{"compound": "NiAs-type MoN", "space_group": "P6₃/mmc, #194", "system": "+1% uniaxial strain along [0001]", "method": "r²SCAN", "density of electronic states g(E) within roughly 0.2 eV on either side of the Fermi level [states/eV per atom]": 0.822, "mean Fermi speed [10⁵ m/s]": 3.520}
{"compound": "AlN", "system": "-0.8% biaxial strain in the (10-10) plane", "method": "r²SCAN+D3(BJ)", "εs": 8.0, "measured": "unstrained AlN (wurtzite, P63mc): static permittivity 8.5 (approximate)"}
{"compound": "SnTi₃", "space_group": "Pm-3m, #221", "method": "r²SCAN", "volume [Å³/atom]": 18.0}
{"compound": "Sn₂Sc₂Ca", "space_group": "P4mm, #99", "method": "r²SCAN", "calculated band gap [eV]": 0.30}
{"compound": "WNb", "space_group": "Cmmm, #65", "system": "-1.5% uniaxial strain along [010]", "method": "GGA-PBEsol", "a [Å]": 3.212, "lattice parameter b [Å]": 4.448, "cell length c [Å]": 4.582, "ρ [g cm⁻³]": 14.04, "⟨dNN⟩ [Å]": 2.743, "smallest first-neighbour distance of tungsten [Å]": 2.743}
{"compound": "As3AlB2N6", "space_group": "Amm2", "method": "r²SCAN", "remark": "doubtful", "density of electronic states g(E) within roughly 0.4 eV on either side of the Fermi level [states/eV per atom]": 0.233}
{"compound": "tetragonal TiBaO₃", "system": "on the lattice of PbTiO3", "method": "GW (G0W0 from LDA)", "calculated band gap [eV]": 3.56, "measured": "unstrained TiBaO3 (tetragonal, P4mm): band gap 3.3 eV"}
{"compound": "AlGa₂P₃", "space_group": "Imm2, #44", "method": "GGA-PBEsol", "bulk elastic modulus [GPa]": 86}
{"compound": "TiNb₂HfO₈", "space_group": "Cmm2, #35", "system": "+3% biaxial strain in the (010) plane", "method": "LAK", "largest single-site spin moment (m_max) [Bohr magnetons]": 0.711}
{"compound": "ScBa2NbO6", "space_group": "P4/mmm", "system": "on the lattice of ScPb2NbO6", "method": "GGA-PBEsol", "calculated direct band gap [eV]": 0.607}
{"compound": "NiPtCo₂", "space_group": "C2/m, #12", "system": "+2.4% biaxial strain in the (001) plane", "method": "GGA-PBEsol", "remark": "doubtful", "energy relative to the unstrained structure [meV/atom]": 14.56}
{"compound": "Cu2GaAlS4", "space_group": "I-4", "method": "PBE+D3(BJ)", "mh* (harmonic average over directions) [m₀]": 0.520}
{"compound": "Fe₄Zr₃Sb₂", "space_group": "P-62m, #189", "system": "at 3 GPa", "method": "GGA-PBE", "density of electronic states g(E) within roughly 0.2 eV on either side of the Fermi level [states/eV per atom]": 0.786}
{"compound": "WMo", "space_group": "R-3m", "method": "vdW-DF2", "volume [Å³/atom]": 16.9}
{"compound": "wurtzite CdS", "space_group": "P63mc", "method": "GGA-PBE", "elastic constant C33 [GPa]": 86.01, "elastic constant C44 [GPa]": 14.92, "ν (Hill average)": 0.356, "polycrystalline longitudinal elastic wave velocity vl [km s⁻¹]": 4.089, "S-wave velocity of the polycrystalline material [km s⁻¹]": 1.936, "Debye temperature from elastic constants [K]": 218.0, "measured": "C33 91.83 GPa (B4 (α-ZnS type), 300 K), C44 14.8 GPa (wurtzite), Poisson's ratio 0.38 (hexagonal, 293 K, polycrystal average from single-crystal data), longitudinal speed of sound 4.47 km/s, transverse speed of sound 1.8 km/s (300 K), Debye temperature 219 K (wurtzite, 0 K)"}
{"compound": "MnNi3", "space_group": "Pm-3m", "system": "+1.6% biaxial strain in the (110) plane", "method": "LDA", "volume [Å³/atom]": 10.5, "measured": "unstrained MnNi3 (Pm-3m): volume 11.60 Å³/atom (diffraction)"}
{"compound": "SnHf₂SiO₈", "space_group": "I-4m2, #119", "system": "+3% biaxial strain in the (001) plane, other dimensions held", "method": "LAK", "mh* (harmonic average over directions) [m₀]": 3.887, "energy relative to the unstrained structure [meV/atom]": 26.42, "mean in-plane stress σ∥ (positive = tensile) [GPa]": 11.77}
{"compound": "VNa₃O₄", "space_group": "I-42m, #121", "system": "+2.4% biaxial strain in the (001) plane, other dimensions held", "method": "GGA-PBEsol", "calculated band gap [eV]": 3.80}
{"compound": "Sb₂WO₆", "space_group": "Aea2, #41", "system": "+4.5% biaxial strain in the (010) plane, other dimensions held", "method": "GGA-PBEsol", "remark": "doubtful", "electron band mass [m₀]": 1.09}
{"compound": "AlCrB₃", "space_group": "Cm, #8", "system": "-3% biaxial strain in the (001) plane", "method": "GGA-PBEsol", "calculated band gap [eV]": 0.00}
{"compound": "BaSrO2", "space_group": "R-3m", "system": "-3.6% biaxial strain in the (11-20) plane, other dimensions held", "method": "GGA-PBEsol", "remark": "doubtful", "energy relative to the unstrained structure [meV/atom]": 34.18}
{"compound": "Zn₃HgS₃Se", "space_group": "P3m1, #156", "method": "r²SCAN", "volume [Å³/atom]": 21.7}
{"compound": "FeCo2Ni3", "space_group": "C2/m", "system": "at 5 GPa", "method": "PET-OMat-S (machine-learned potential)", "volume [Å³/atom]": 10.7}
{"compound": "Mo3WS8", "space_group": "Imm2", "system": "+1% biaxial strain in the (010) plane", "method": "optB88-vdW", "volume [Å³/atom]": 18.8}
{"compound": "Zr6AlSiC4", "space_group": "P-6m2", "method": "GGA-PBE", "density of electronic states g(E) within roughly 0.4 eV on either side of the Fermi level [states/eV per atom]": 0.288}
{"compound": "Ni₆CoMn", "space_group": "P4/mmm, #123", "system": "+1.5% biaxial strain in the (001) plane", "method": "MEAM (force field)", "energy relative to the unstrained structure [meV/atom]": 3.362, "mean in-plane stress σ∥ (positive = tensile) [GPa]": 3.155}
{"compound": "NbAs₂", "space_group": "C2/m, #12", "system": "started as C2/m", "method": "GGA-PBE", "volume [Å³/atom]": 18.4, "measured": "volume 18.01 Å³/atom (295 K, diffraction)"}
{"compound": "InAuSTe", "space_group": "R3m, #160", "method": "GGA-PBE", "heat of formation [eV/atom]": -0.21}
{"compound": "Hf3TiCN3", "space_group": "P4mm", "system": "-2% biaxial strain in the (110) plane", "method": "r²SCAN", "a [Å]": 3.162, "cell length c [Å]": 8.786, "ρ [g cm⁻³]": 12.05, "⟨dNN⟩ [Å]": 2.145, "smallest first-neighbour distance of carbon [Å]": 2.112, "longest C bond length in the first coordination shell [Å]": 2.268}
{"compound": "Bi₂Sb₄Se₂Te₇", "space_group": "Cm, #8", "system": "+3% biaxial strain in the (100) plane", "method": "PBE+D3(BJ)", "calculated direct band gap [eV]": 0.259}
{"compound": "Zr₂SrPbO₆", "space_group": "Pmm2, #25", "method": "MACE-MPA-0+D3(BJ) (machine-learned potential)", "min. optical phonon freq. at Γ (imag. as negative) [cm⁻¹]": 51.30}
{"compound": "CO₂", "space_group": "C2, #5", "method": "LDA", "calculated direct band gap [eV]": 7.486}